First-principles data

Ir2ZnGa2 (I4/mmm)
functional: DFT (PBE)
average DOS within approximately ±0.2 eV of the Fermi level: 0.500 states/eV per atom

Ni (Im-3m)
functional: DFT (PBEsol)
average DOS within approximately ±0.2 eV of the Fermi level: 1.690 states/eV per atom
avg. Fermi velocity vF: 2.669 10⁵ m/s
spin polarization P close to the Fermi level: -56.12 %
highest spin magnetic moment among all atomic sites: 0.508 Bohr magnetons
measured: Ni (Fm-3m): ordered moment = 0.6 μB (for Ni, reduced to saturation at 0 K)

ZrTiVN (P-6m2), -3% (0001) biaxial strain, out-of-plane dimension fixed
functional: DFT (PBEsol)
average DOS within approximately ±0.2 eV of the Fermi level: 1.012 states/eV per atom
strain energy: 34.89 meV atom⁻¹
mean in-plane stress (negative in compression): -14.14 GPa

CuSn3O4 (Pmm2)
functional: PBE+D3(BJ)
average DOS within approximately ±0.2 eV of the Fermi level: 0.226 states/eV per atom

CdPb (P-6m2)
functional: LDA+SOC
average DOS within approximately ±0.2 eV of the Fermi level: 0.444 states/eV per atom

BaMnPbBi (Imm2)
functional: DFT (PBE)
average DOS within approximately ±0.2 eV of the Fermi level: 0.642 states/eV per atom
spin polarization P close to the Fermi level: -0.46 %
highest spin magnetic moment among all atomic sites: 3.824 Bohr magnetons

Ru4Mo3 (R-3m), cell parameters taken from Ru4Co3
functional: DFT (PBEsol)
average DOS within approximately ±0.2 eV of the Fermi level: 1.007 states/eV per atom

CrMn2ScN (P4/mmm)
functional: DFT-LDA
average DOS within approximately ±0.2 eV of the Fermi level: 1.066 states/eV per atom
spin polarization P close to the Fermi level: -3.35 %
highest spin magnetic moment among all atomic sites: 0.984 Bohr magnetons